Task: estimate the DFT (r2SCAN) result for Ba2ScRhO6 (Fm-3m).
Answer: shear modulus 93.0 GPa, E 233 GPa, Poisson ratio (ν) 0.25, theoretical density 6.42 g/cm3, incompressibility K 158 GPa and universal anisotropic index 0.01

Q: What does DFT (r2SCAN) give for the Zr-Ga compound Zr4Ga3 (P6/mmm, No. 191)?
A: The shear modulus is 88.7 GPa, the E is 212 GPa, the Poisson ratio (ν) is 0.20, the theoretical density is 7.12 g/cm3, the incompressibility K is 116 GPa and the universal anisotropic index is 0.02.

Task: estimate the DFT (r2SCAN) result for Ta4NbIn (C2/m).
Answer: shear modulus 69.0 GPa, E 183 GPa, Poisson ratio (ν) 0.33, theoretical density 13.9 g/cm3, incompressibility K 179 GPa and universal anisotropic index 0.46

Q: What does DFT (r2SCAN) give for the Y-Co-Cu-Ga compound Y2CoCu3Ga4 (P-4m2, No. 115)?
A: The shear modulus is 50.4 GPa, the E is 130 GPa, the Poisson ratio (ν) is 0.29, the theoretical density is 7.03 g/cm3, the incompressibility K is 104 GPa and the universal anisotropic index is 0.23.

Q: What does DFT (r2SCAN) give for BC2Ti4 (Cmcm, No. 63)?
A: The shear modulus is 133 GPa, the E is 329 GPa, the Poisson ratio (ν) is 0.24, the theoretical density is 4.64 g/cm3, the incompressibility K is 208 GPa and the universal anisotropic index is 0.16.

Q: What does DFT (r2SCAN) give for La2Au3Si (Fmmm)?
A: The shear modulus is 28.4 GPa, the E is 77.0 GPa, the Poisson ratio (ν) is 0.35, the theoretical density is 10.4 g/cm3, the incompressibility K is 82.8 GPa and the universal anisotropic index is 0.37.

Q: What does r²SCAN+rVV10 give for C10H16MnO9S (P21)?
A: The shear modulus is 6.3 GPa, the E is 17.2 GPa, the Poisson ratio (ν) is 0.36, the theoretical density is 1.83 g/cm3, the incompressibility K is 20.5 GPa and the universal anisotropic index is 4.4.

Task: estimate the DFT (r2SCAN) result for the Sc-Pd-Ga compound Sc2Pd2Ga3 (C2/m, No. 12).
Answer: shear modulus 47.5 GPa, E 126 GPa, Poisson ratio (ν) 0.32, theoretical density 7.08 g/cm3, incompressibility K 116 GPa and universal anisotropic index 0.59

Task: estimate the DFT (r2SCAN) result for the Sr-Zn-Sn compound SrZnSn (P63/mmc, No. 194).
Answer: shear modulus 33.6 GPa, E 80.0 GPa, Poisson ratio (ν) 0.19, theoretical density 5.33 g/cm3, incompressibility K 40.5 GPa and universal anisotropic index 0.57

Task: estimate the DFT (r2SCAN) result for Tl2BaMo2O8 (R-3m).
Answer: shear modulus 8.0 GPa, E 22.5 GPa, Poisson ratio (ν) 0.41, theoretical density 6.15 g/cm3, incompressibility K 41.2 GPa and universal anisotropic index 3.4

Q: What does r²SCAN+U give for CaFe4(PO4)4 (P1)?
A: The shear modulus is 11.7 GPa, the E is 28.0 GPa, the Poisson ratio (ν) is 0.19, the theoretical density is 2.78 g/cm3, the incompressibility K is 13.2 GPa and the universal anisotropic index is 4.9.

Q: What does DFT (r2SCAN) give for Ti3RhAl2N (Fd-3m)?
A: The shear modulus is 114 GPa, the E is 283 GPa, the Poisson ratio (ν) is 0.24, the theoretical density is 5.54 g/cm3, the incompressibility K is 185 GPa and the universal anisotropic index is 0.02.

Task: estimate the DFT (r2SCAN) result for the Eu-Ni-In compound EuNi9In2 (P4/mbm, No. 127).
Answer: shear modulus 69.4 GPa, E 179 GPa, Poisson ratio (ν) 0.29, theoretical density 9.24 g/cm3, incompressibility K 144 GPa and universal anisotropic index 0.09

Q: What does DFT (r2SCAN) give for VMoZn4 (F-43m)?
A: The shear modulus is 93.7 GPa, the E is 226 GPa, the Poisson ratio (ν) is 0.21, the theoretical density is 8.14 g/cm3, the incompressibility K is 129 GPa and the universal anisotropic index is 0.01.

Task: estimate the DFT (r2SCAN) result for fluorite hafnium dioxide.
Answer: shear modulus 123 GPa, E 321 GPa, Poisson ratio (ν) 0.30, theoretical density 10.8 g/cm3, incompressibility K 271 GPa and universal anisotropic index 1.9
When it is measured, the density is 10.3 g/cm³ (fluorite, high-temperature phase). When HfO2 (P21/c) is measured, the shear modulus is 109.2 GPa (powder, sonic resonance at room temperature). When HfO2 (PbCl2 type, Pnma) is measured, the bulk modulus is 340 GPa. When HfO2 (monoclinic, P21/c) is measured, the Young's modulus is 240 GPa (298 K). When HfO2 (phase not stated) is measured, the Poisson's ratio is 0.2.

Task: estimate the DFT (r2SCAN) result for the Mg-Pd-In compound Mg3PdIn (C2/m, No. 12).
Answer: shear modulus 33.8 GPa, E 85.0 GPa, Poisson ratio (ν) 0.26, theoretical density 4.75 g/cm3, incompressibility K 58.3 GPa and universal anisotropic index 0.26

Q: What does r²SCAN+rVV10 give for the La-Co-Pd compound La6Co2Pd (P-31m, No. 162)?
A: The shear modulus is 6.3 GPa, the E is 17.1 GPa, the Poisson ratio (ν) is 0.35, the theoretical density is 6.12 g/cm3, the incompressibility K is 18.9 GPa and the universal anisotropic index is 3.9.

Task: estimate the DFT (r2SCAN) result for the V-Pd compound V4Pd5 (I4/mmm, No. 139).
Answer: shear modulus 67.9 GPa, E 179 GPa, Poisson ratio (ν) 0.32, theoretical density 9.40 g/cm3, incompressibility K 165 GPa and universal anisotropic index 0.97

Q: What does DFT (r2SCAN) give for Ba2PdCuAl6 (R-3m)?
A: The shear modulus is 40.4 GPa, the E is 99.9 GPa, the Poisson ratio (ν) is 0.24, the theoretical density is 4.42 g/cm3, the incompressibility K is 62.9 GPa and the universal anisotropic index is 0.33.

Task: estimate the DFT (r2SCAN) result for the palladium gold antimonide Pd5AuSb (P4/mmm, No. 123).
Answer: shear modulus 41.8 GPa, E 115 GPa, Poisson ratio (ν) 0.38, theoretical density 11.8 g/cm3, incompressibility K 155 GPa and universal anisotropic index 1.0

Q: What does r²SCAN+U give for Bi2InCrO6 (P21/c)?
A: The shear modulus is 66.2 GPa, the E is 176 GPa, the Poisson ratio (ν) is 0.33, the theoretical density is 8.91 g/cm3, the incompressibility K is 168 GPa and the universal anisotropic index is 0.13.

Task: estimate the DFT (r2SCAN) result for the rubidium thulium oxide RbTmO2 (R-3m, No. 166).
Answer: shear modulus 57.1 GPa, E 143 GPa, Poisson ratio (ν) 0.25, theoretical density 7.27 g/cm3, incompressibility K 94.0 GPa and universal anisotropic index 0.82

Task: estimate the DFT (r2SCAN) result for the Zr-Pd-Sn compound ZrPd5Sn (P4/mmm, No. 123).
Answer: shear modulus 54.5 GPa, E 146 GPa, Poisson ratio (ν) 0.34, theoretical density 10.2 g/cm3, incompressibility K 154 GPa and universal anisotropic index 0.93

Task: estimate the DFT (r2SCAN) result for the strontium aluminum nitride Sr3AlN3 (P63/m, No. 176).
Answer: shear modulus 37.5 GPa, E 93.9 GPa, Poisson ratio (ν) 0.25, theoretical density 4.10 g/cm3, incompressibility K 61.5 GPa and universal anisotropic index 0.09

Task: estimate the DFT (r2SCAN) result for the Sr-La-Pt-Zn compound SrLaPt2Zn2 (P-3m1, No. 164).
Answer: shear modulus 11.0 GPa, E 31.4 GPa, Poisson ratio (ν) 0.43, theoretical density 8.97 g/cm3, incompressibility K 64.6 GPa and universal anisotropic index 5.7

Task: estimate the DFT (r2SCAN) result for the lanthanum nickel germanide La2Ni3Ge (P-6m2, No. 187).
Answer: shear modulus 29.5 GPa, E 80.0 GPa, Poisson ratio (ν) 0.35, theoretical density 7.24 g/cm3, incompressibility K 90.4 GPa and universal anisotropic index 0.20

Q: What does DFT (r2SCAN) give for the calcium gold aluminum germanide Ca3AuAl3Ge2 (P-62m, No. 189)?
A: The shear modulus is 57.3 GPa, the E is 135 GPa, the Poisson ratio (ν) is 0.18, the theoretical density is 4.86 g/cm3, the incompressibility K is 69.2 GPa and the universal anisotropic index is 0.12.

Task: estimate the DFT (r2SCAN) result for lead zinc vanadate hydroxide (PbZnVO4(OH)) (Pnma, No. 62).
Answer: shear modulus 37.9 GPa, E 99.4 GPa, Poisson ratio (ν) 0.31, theoretical density 6.21 g/cm3, incompressibility K 85.7 GPa and universal anisotropic index 0.26
As measured, PbZnVO4(OH) (Pnma) has a density of 6.2 g/cm³ (descloizite, specific gravity of mineral).

Task: estimate the DFT (r2SCAN) result for the Fe-Pt-In compound FePt6In (P4/mmm, No. 123).
Answer: shear modulus 76.2 GPa, E 206 GPa, Poisson ratio (ν) 0.35, theoretical density 18 g/cm3, incompressibility K 232 GPa and universal anisotropic index 0.32

Task: estimate the DFT (r2SCAN) result for the Ba-Rh-Ag compound Ba7Rh2Ag2 (P-1, No. 2).
Answer: shear modulus 6.3 GPa, E 17.0 GPa, Poisson ratio (ν) 0.34, theoretical density 5.40 g/cm3, incompressibility K 16.6 GPa and universal anisotropic index 3.4

Q: What does DFT (r2SCAN) give for Zr6RuAs2 (P-62m)?
A: The shear modulus is 65.7 GPa, the E is 169 GPa, the Poisson ratio (ν) is 0.28, the theoretical density is 7.40 g/cm3, the incompressibility K is 130 GPa and the universal anisotropic index is 0.11.

Task: estimate the DFT (r2SCAN) result for the Sr-Mg-Ir-Zn compound SrMg2IrZn (P4/mmm, No. 123).
Answer: shear modulus 17.3 GPa, E 47.3 GPa, Poisson ratio (ν) 0.37, theoretical density 5.36 g/cm3, incompressibility K 59.2 GPa and universal anisotropic index 18